Crystal & Symmetry & Case & Theory & Remark & Result & measured \\
\hline
Zn4CaSi3 & P4/mmm & neutral missing silicon atom (V_Si) (8-fold site), 32-atom supercell & r2SCAN meta-GGA & - & density of states within about 0.4 eV of the Fermi level 0.202 states/eV per atom & - \\
HgZn4S4Se & Imm2 & (100) surface, 7.8 Å film & DFT (PBEsol) & - & electron affinity 4.16 eV & - \\
CBTS (BaCu2SnS4) & P3121 & - & HSE06 hybrid DFT & doubtful: it includes the strain energy of another functional's geometry & formation energy -0.95 eV per atom & - \\
ZnTa8 & - & (110) thin film, roughly 14 Å in thickness, outermost Ta sites occupied by Nb & vdW-DF3-opt2 & - & computed band gap 0.00 eV & - \\
In6CuSb2 & P-62m & (10-10) surface, 13.6 Å slab & BEEF-vdW & - & density of states within about 0.2 eV of the Fermi level 0.467 states/eV per atom & - \\
TeAsI & P21/m & atomically thin sheet, 2-layer-thick film & GW (G0W0 from r2SCAN) & - & computed band gap 1.74 eV & - \\
SnCdCu2Te4 & I-42m & antimony atom occupying a copper lattice site (Sb_Cu), 1/8 substitution & HSE06 hybrid DFT & doubtful: the run may have ended in a false, metastable or unconverged electronic or spin state & computed gap between filled and empty levels 0.000 eV & - \\
BiTeO4 & C2 & germanium atom occupying a bismuth lattice site (Ge_Bi) (site 3 of 3), 1/4 substitution & r2SCAN meta-GGA & - & net spin moment of the cell 0.999 μB; largest spin moment on one atom 0.205 μB & - \\
chalcopyrite ZnGeP2 & I-42d & W substituting for Ge, 1 in 10 & DFT (PBEsol) & - & substitution energy 1.97 eV & - \\
Al2TaTi5C4 & P-3m1 & neutral missing carbon atom (V_C) (next to 6 Ti), 48-atom supercell & PBEsol+DMFT & - & largest lasting moment of a d shell in the paramagnet 0.111 μB; largest instantaneous moment of a d shell 1.575 μB & - \\
ZrTi3O8 & Pm & - & HSE06 hybrid DFT & - & median energy of the optical transitions 8.515 eV; energy of mixing from TiO2 and ZrO2 in the Pnma structure 31.94 meV/atom & - \\
ZnLaPO & P4/nmm & (101) surface, 10.9 Å slab & HSEsol+SOC & - & ionization potential 3.16 eV & - \\
Sc2Ni3Si & P63/mmc & - & rev-vdW-DF2 & - & density of states within about 0.4 eV of the Fermi level 0.626 states/eV per atom & - \\
Zn3BeSeTe3 & Cm & (010) surface, 10.3 Å slab & r2SCAN+D4 & doubtful: it includes the strain energy of another functional's geometry & surface energy 0.37 J/m² & - \\
NiCoFe2 & R3m & - & PBEsol+DMFT & - & largest lasting moment of a d shell in the paramagnet 1.708 μB; largest instantaneous moment of a d shell 2.348 μB; mass enhancement of the quasiparticles 3.164 & - \\
Sn3GaSc2 & - & (001) thin film, ~8 Å thick, indexed on the ordered crystal's axes, outermost Sn replaced by Ge & r2SCAN meta-GGA & doubtful & density of states within about 0.2 eV of the Fermi level 0.840 states/eV per atom & - \\
MoV3N4 & P-6m2 & - & PET-OMAD-S (machine-learned potential) & - & volume 8.7 Å³ per atom & - \\
Rh2Zn4GeSi & P-6m2 & (11-20) surface, 4.1 Å film & r2SCAN meta-GGA & - & density of states within about 0.2 eV of the Fermi level 0.604 states/eV per atom & - \\
Ru3Nb5 & P4/mmm & (110) surface, 11.2 Å slab & r2SCAN meta-GGA & - & work function 4.26 eV & - \\
L21 AlTiZr2 & - & (110) surface, 7.2 Å slab & HSEsol & - & density of states within about 0.2 eV of the Fermi level 0.476 states/eV per atom; spin polarisation near the Fermi level -19.95 %; largest spin moment on one atom 1.773 μB & - \\
ZrPdTe4 & P-3m1 & neutral Pd vacancy, 24-atom cell & r2SCAN+rVV10 & - & mean outward shift of the defect site's first shell of neighbours -0.188 Å; largest shift of a host atom 0.371 Å & - \\
ordered Hf0.5Ti0.5GeO4 & Pmmm & nitrogen atom occupying an oxygen lattice site (N_O) (next to 2 Ge and 1 Ti), 1/32 substitution & mTASK & - & net spin moment of the cell 1 μB; largest spin moment on one atom 0.705 μB & - \\
Sr2AuSb & P4/mmm & neutral Au interstitial, 32-atom cell & SOGGA & - & density of states within about 0.4 eV of the Fermi level 0.332 states/eV per atom & - \\
rock salt cadmium sulphide & - & scandium atom occupying a cadmium lattice site (Sc_Cd), 1/16 substitution & HSE06 hybrid DFT & - & computed widest gap near the Fermi level 1.224 eV; computed gap between filled and empty levels 0.000 eV & undoped CdS (P63mc): band gap 2.5 eV \\
PdNiRh4Ti2 & Cmmm & - & PET-OMat-S (machine-learned potential) & - & energy of mixing from TiRh2Ni and TiRh2Pd in the P4/mmm structure 3.803 meV/atom & - \\
Ag2GeTe3 & Cc & niobium atom occupying a germanium lattice site (Nb_Ge), 1/6 substitution & MS-B86bl & doubtful: it includes the strain energy of another functional's geometry & substitution energy 0.16 eV & - \\
ordered InTe0.5S0.5 & R3m & atomically thin sheet, 2-layer-thick film & r2SCAN+D3(BJ) & doubtful & ionization potential 5.93 eV & - \\
Al2Pd4Mg3 & P-3m1 & - & r2SCAN+rVV10 & doubtful: it includes the strain energy of another functional's geometry & formation energy -0.72 eV per atom & - \\
Zn4YMg & P6/mmm & aluminum atom occupying a magnesium lattice site (Al_Mg), 1/6 substitution & r2SCAN meta-GGA & - & density of states within about 0.4 eV of the Fermi level 0.422 states/eV per atom & - \\
Ir5Sc2B4 & Fmmm & neutral missing iridium atom (V_Ir) (site 2 of 3), 33-atom supercell & rev-vdW-DF2 & - & density of states within about 0.4 eV of the Fermi level 0.384 states/eV per atom & - \\
SnGaTi4 & P-6m2 & - & r2SCAN meta-GGA & - & lattice constant a 4.622 Å; lattice constant c 5.552 Å; density 6.141 g/cm³; mean distance to the nearest neighbour 2.690 Å; shortest distance between two atoms 2.669 Å & - \\
Cu7LaO12 & Im-3 & platinum atom occupying a copper lattice site (Pt_Cu) (6-fold site), 1/14 substitution & optPBE-vdW & doubtful: it includes the strain energy of another functional's geometry & substitution energy -0.57 eV & - \\